Calculated properties

Formula & Space group & Case & Method & Remark & Result & lab value \\
\hline
CaMg2Ni2 & I4/mmm & - & r²SCAN & - & ρ_calc 3.621 g/cc; avg. NN distance r_NN 2.577 Å; lattice parameter a 4.158 Å; lattice constant c 10.93 Å; ⟨d⟩ from the Ni site to its 5 NNs 2.553 Å & - \\
rhombohedral titanium vanadium carbide (TiVC) & R3̄m, no. 166 & - & HISS & - & theoretical energy band gap 0.00 eV & - \\
triclinic ZnInAlSeS₃ & P1, no. 1 & - & PET-OMAD-S (machine-learned potential) & - & mean atomic volume 22.9 Å³ per atom & - \\
cubic intermetallic WMnCrAl & F4̄3m, no. 216 & - & MACE-MPA-0 (machine-learned potential) & - & formation energy -0.12 eV/atom & - \\
orthorhombic intermetallic SrCaCuGa & Amm2, no. 38 & on the lattice of SrCaPdGa & r²SCAN & - & resistivity ρ at 300 K 33.3 micro-ohm cm & - \\
cubic intermetallic Ti₃Rh & Fm3̄m, no. 225 & - & GGA-PBEsol & not the ground state & density of electronic states g(E) within roughly 0.2 eV on either side of the Fermi level 1.583 states/eV per atom; average Fermi velocity 2.916 10⁵ m/s; degree of spin polarisation around E_F -2.48 %; maximum local spin moment 0.227 Bohr magnetons & - \\
tetragonal intermetallic CuInSn & P4₂/mmc, no. 131 & - & HSE & - & density of electronic states g(E) within roughly 0.2 eV on either side of the Fermi level 0.352 states/eV per atom & - \\
monoclinic ordered InSe₀.₂₅S₀.₇₅ & Pm, no. 6 & - & HSE06+D3(BJ) & - & K_0 35 GPa & - \\
NiCuAs & F-43m & - & GGA-PBEsol & - & elastic stiffness c44 19.55 GPa; polarization-averaged intraband plasma energy 6.928 eV; direction-averaged resistivity scaling figure of merit (ρ_0λ) 6.993 10⁻¹⁶ Ω m²; Poisson's ratio (Voigt–Reuss–Hill average) 0.447; longitudinal sound speed in the polycrystalline material 4.597 km s⁻¹; transverse acoustic velocity v_T in polycrystalline form 1.419 km s⁻¹ & - \\
Ag4Al & C2/m & - & HSE & doubtful: it includes the strain energy of another functional's geometry & formation energy -0.04 eV/atom & - \\
RbK2ScCl6 & R-3 & - & GGA-PBEsol & - & mean atomic volume 31.4 Å³ per atom & - \\
cubic intermetallic Y₂CuGa & Fm3̄m, no. 225 & - & PET-OMat-S (machine-learned potential) & - & K_0 65 GPa & - \\
tetragonal intermetallic ZrCuAg & P4/nmm, no. 129 & - & HSE & - & theoretical energy band gap 0.00 eV & - \\
orthorhombic intermetallic La₅Al & Cmmm, no. 65 & - & PET-OMat-S (machine-learned potential) & - & mean atomic volume 32.9 Å³ per atom & - \\
rhombohedral titanium tin platinum sulfide (TiSnPtS₆) & R3, no. 146 & +2.4% biaxial strain in the (0001) plane, other dimensions held & rVV10 & - & mean in-plane stress (negative in compression) 3.165 GPa & - \\
monoclinic Hf₃Te₂SeH₃I₃ & Cm, no. 8 & - & r²SCAN & doubtful & electron effective mass 0.92 m₀ & - \\
monoclinic ordered Mg₀.₆Zn₀.₄O & C2/m, no. 12 & +0.75% biaxial strain in the (010) plane & r2SCAN+D3(BJ) & - & theoretical minimum direct band gap 3.631 eV & - \\
tetragonal intermetallic TaW₂Mo₂ & I4/mmm, no. 139 & - & PBEsol+SOC & - & density of electronic states g(E) within roughly 0.2 eV on either side of the Fermi level 0.364 states/eV per atom & - \\
tetragonal yttrium scandium gallium nitride (Y₃Sc₂Ga₂N₇) & I4/mmm, no. 139 & - & HSE12s & - & theoretical energy band gap 1.33 eV & - \\
tetragonal beryllium cadmium lead phosphide (BeCdPb₂P₄) & I4̄, no. 82 & - & TASK & - & theoretical minimum direct band gap 0.361 eV & - \\
SrSnHgO2I2 & Cm & - & MACE-MPA-0 (machine-learned potential) & - & formation energy -1.40 eV/atom & - \\
tetragonal ordered Al₂Sn₀.₅Si₀.₅Te & I4̄, no. 82 & - & r2SCAN-L & - & mean atomic volume 28.2 Å³ per atom & - \\
cubic calcium fluoride (CaF₂) & Fm3̄m, no. 225 & +2% uniaxial strain along [110] & GGA-PBEsol & without LO-TO splitting & highest phonon wavenumber at q = 0 (without LO–TO splitting) 320 cm-1 & unstrained CaF2 (fluorite, Fm-3m): highest zone-centre phonon = 320 cm⁻¹ (Raman spectroscopy) \\
LuRuZn2 & I4/mmm & - & r²SCAN & - & resistivity ρ at 300 K 15.8 micro-ohm cm & - \\